Simulation summary

PbCaTi2O6 (space group #160) by PBEsol → atomic volume 11.9 A^3/atom
W2Si3C5 (space group #160), +1% axial strain in the [0001] direction by PBEsol → atomic volume 11.3 A^3/atom
1T-HfSe2 (space group P-3m1), -0.5% uniaxial strain along [11-20] by PET-OMat-S+D3(BJ) (machine-learned potential) → atomic volume 24.2 A^3/atom
rock-salt SnAs (space group Fm-3m), at 3 GPa by PBEsol → atomic volume 22.5 A^3/atom
Mo2Ru2CN3 (space group #156), external pressure of 12 GPa by r²SCAN → atomic volume 9.9 A^3/atom
CdHgTe2 (space group #156) by PBEsol → atomic volume 34.2 A^3/atom
Al5PAs3Sb (space group R3m) by SevenNet-l3i5 (machine-learned potential) → atomic volume 24.2 A^3/atom
B1 silver chloride, +0.8% (111) biaxial strain by PBE → atomic volume 22.2 A^3/atom; vs expt.: unstrained AgCl (Fm-3m): volume 21.33 Å³/atom (diffraction)
LiScAs2O7 (space group C2) by SevenNet-0 (machine-learned potential) → atomic volume 13.0 A^3/atom
TaNb3O8 (space group #12), +1% axial strain in the [100] direction by MACE-MPA-0 (machine-learned potential) → atomic volume 12.2 A^3/atom
fluorite magnesium fluoride (space group #225), -1% axial strain in the [110] direction by rSCAN → atomic volume 9.7 A^3/atom; vs expt.: unstrained MgF2 (P42/mnm): volume 10.73 Å³/atom (diffraction)
tantalum phosphide (space group #187), external pressure of 10 GPa by PET-OMat-S (machine-learned potential) → atomic volume 15.2 A^3/atom